DFT results

Task: estimate the r²SCAN result for GaSb-I.
Answer: energy difference ΔE with respect to the wurtzite phase -12.38 meV per atom

Task: estimate the GGA-PBE result for ZnWO4 (P2/c).
Answer: unit cell dimension a 4.738 Å, b 5.819 Å, unit-cell parameter c 4.978 Å, density ρ 7.579 g/cm3, mean NN distance 1.893 Å and angle between the a and c axes of the conventional cell 90.88 °
In the lab, it shows a = 4.684, b = 5.71, c = 4.922 Å (monoclinic wolframite, powder, diffraction, on the paper's own axes) and a density of 7.87 g/cm³.

Q: What does r²SCAN give for YTaO4 (P-4m2, #115)?
A: The computed bandgap energy is 2.86 eV.
In the lab, YTaO4 (P2/c) shows a band gap of 5.1 eV (powder, absorption edge and luminescence excitation).

Task: estimate the Stillinger-Weber (force field) result for a 2D sheet of MoTe2 (+1.2% uniaxial strain along the shortest lattice vector).
Answer: lowest optical phonon frequency at Γ (imaginary shown as negative) 116.8 1/cm

Q: What does r²SCAN give for In2AlGaN3As (Cm)?
A: The density ρ is 5.955 g/cm3, the mean NN distance is 2.064 Å, the unit cell dimension a is 11.61 Å, the b is 3.432 Å, the unit-cell parameter c is 6.326 Å and the angle between the a and c axes of the conventional cell is 101.2 °.

Task: estimate the GGA-PBEsol result for ordered Ge0.0625Si0.9375 (P3m1, #156).
Answer: unit cell dimension a 3.836 Å, unit-cell parameter c 25.35 Å, density ρ 2.538 g/cm3, mean NN distance 2.354 Å, shortest Ge–X distance (X in the first shell) 2.369 Å and longest center-to-vertex distance in the Ge coordination polyhedron 2.407 Å

Q: What does GGA-PBEsol give for Mg3SSeTe (P3m1, #156)?
A: The bulk modulus B is 45 GPa.

Q: What does GGA-PBE give for Cs2Au2I3Cl3 (Fmm2, #42)?
A: The ΔE_f is -0.98 eV atom⁻¹.